C15 TiCo₂, point defect Re_Ti, 12.5% Re / DFT (PBEsol) / DOS near EF (about ±0.4 eV) 1.433 states/eV per atom / spin polarization ratio near the Fermi energy -14.63 % / largest single-site spin moment (m_max) 0.518 μ_B
full-Heusler Co₂MnGa / r2SCAN meta-GGA / unit cell dimension a 5.678 Å; vs observed: a = 5.77 Å (L21 full Heusler, 300 K, powder XRD)
Fe₂CoNi₄ (space group I4/mmm, tetragonal), (110) slab, 5.2 Å film / r2SCAN meta-GGA / γ_surf 2.49 J/m²
NbSe₅, point defect Te_Se (next to 1 Nb and 2 Se) in a sheet, 1 in 30 / WC / DOS near EF (about ±0.4 eV) 0.300 states/eV per atom
Sc₄IrNiCu₂ (space group R-3m, rhombohedral) / BEEF-vdW / DOS near EF (about ±0.4 eV) 0.706 states/eV per atom
Ta4VMn5 (space group P4/mmm), (101) surface, 8.8 Å film / r2SCAN meta-GGA / γ_surf 3.75 J/m²
eta-carbide Nb₃Cr₃C, point defect Ta_Nb, 1 in 12 / DFT (PBEsol) (remark: doubtful: the average over energy may be far from the value at the Fermi level itself, and can even change the other way) / DOS near EF (about ±0.4 eV) 0.786 states/eV per atom
Nb4SnC2P (space group P-6m2), Al substituting for Sn, 1 in 4 / r2SCAN meta-GGA / unit cell dimension a 3.260 Å / unit-cell parameter c 12.72 Å / average distance from the dopant site to its 12 nearest neighbors 3.111 Å / relative change in volume per atom -1.120 %
MnAu₆Ag₂ (space group C2/m, monoclinic) / MS-B86bl (remark: doubtful: it includes the strain energy of another functional's geometry) / heat of formation -0.14 eV atom⁻¹
Cd3Mg3Se5Te (space group Cm) / DFT (PBEsol) / cell volume per atom 28.2 Å^3/atom
LaNiCuSi₂ (space group I-4m2, tetragonal), (100) slab, 4.1 Å film / HISS / calculated electronic band gap 0.00 eV
Cd6TeSe5 (space group P1) / BEEF-vdW (remark: doubtful: it includes the strain energy of another functional's geometry) / energy relative to the composition-weighted average of CdTe and CdSe in their P3121 forms 7.827 meV per atom
In₈P₇As (space group Amm2, orthorhombic), point defect Vac_In (q = 0) (site 2 of 6), 32-atom cell / DFT (PBEsol) (remark: doubtful) / total spin moment ms of the cell 0.157 μ_B / largest single-site spin moment (m_max) 0.014 μ_B
D022 NbAl₃, point defect Pd_Al (site 1 of 2), 1 in 27 / r2SCAN+SOC / DOS near EF (about ±0.4 eV) 0.316 states/eV per atom
orthorhombic BeSiN₂ (space group Pna2₁, orthorhombic), point defect Mn_Be, 1 in 8 / HSE06 hybrid DFT / unit cell dimension a 5.017 Å / cell length b 5.818 Å / unit-cell parameter c 4.719 Å / average distance from the dopant site to its 4 nearest neighbors 2.011 Å / relative change in volume per atom 3.978 %
Ir₂CoZn (space group I-4m2, tetragonal), (100) slab, 7.4 Å film / DFT (PBEsol) (remark: doubtful) / DOS near EF (about ±0.2 eV) 1.200 states/eV per atom / spin polarization ratio near the Fermi energy -5.44 % / largest single-site spin moment (m_max) 1.438 μ_B
NbV4W5 (space group P4/mmm), (110) surface, 8.7 Å film / DFT (PBEsol) / workfunction 4.83 eV
Hf₃TaRu₂ (space group P4/mmm, tetragonal) / r2SCAN meta-GGA / DOS near EF (about ±0.4 eV) 0.595 states/eV per atom
YPd5Al2 (space group I4/mmm) / r2SCAN meta-GGA / heat of formation -0.97 eV atom⁻¹
RbSb (space group P2₁2₁2₁, orthorhombic), (001) slab, 19.1 Å film / HSE06 hybrid DFT / VBM depth below vacuum 2.44 eV
SrMg6Zn4 (space group P-6m2), neutral Zn vacancy (9-fold site), 33-atom cell, from the pure elements / PET-OMAD-S (machine-learned potential) / E_form 0.61 eV
chalcopyrite GaAlAs₂, (110) slab, 10.0 Å film / GW (G0W0 from r2SCAN) / calculated minimum direct band gap 2.343 eV
Sr₂LuNbO₆ (space group P2₁/c, monoclinic), (010) slab, 5.8 Å film / r2SCAN meta-GGA / VBM depth below vacuum 4.92 eV
SrBi₂HfO₆ (space group R3, rhombohedral) / r2SCANh / calculated electronic band gap 4.13 eV
K₄NaAt₅ (space group R-3m, rhombohedral), (11-20) slab, 5.0 Å film / r2SCAN meta-GGA / γ_surf 0.17 J/m²
HfTi2Pt4Sb4 (space group I-42m), Zr substituting for Ti, 1 in 8 / HSE06 hybrid DFT / calculated widest DOS gap near the Fermi level EF 1.483 eV / calculated energy gap between occupied and unoccupied states 1.483 eV
BaPtO₃ (space group C2/m, monoclinic) / DFT-LDA (remark: doubtful: it includes the strain energy of another functional's geometry) / heat of formation -1.84 eV atom⁻¹
TaPtAl (space group F-43m, cubic) / PET-OMat-S (machine-learned potential) / G_VRH 68.23 GPa / aggregate Young's modulus Y (VRH) 179.9 GPa / C11 242.0 GPa / C12 126.0 GPa / C44 76.08 GPa / Poisson's ratio (Voigt–Reuss–Hill average) 0.318
Ca₅MnSe₆ (space group C2/m, monoclinic), point defect Mnᵢ (q = 0), 36-atom cell / DSH / total spin moment ms of the cell 18 μ_B / largest single-site spin moment (m_max) 4.793 μ_B
CaLa₂Ag₆ (space group P6/mmm, hexagonal) / HSE12s / DOS near EF (about ±0.4 eV) 0.588 states/eV per atom
Cs₃F₂Cl (space group P-3m1, trigonal), (11-20) slab, 11.0 Å film / DFT (PBEsol) / calculated electronic band gap 4.14 eV
AlB₂As₃ (space group I-4m2, tetragonal), point defect Pb_Al, 1 in 9 / HSE06 hybrid DFT / ΔE_sub 3.50 eV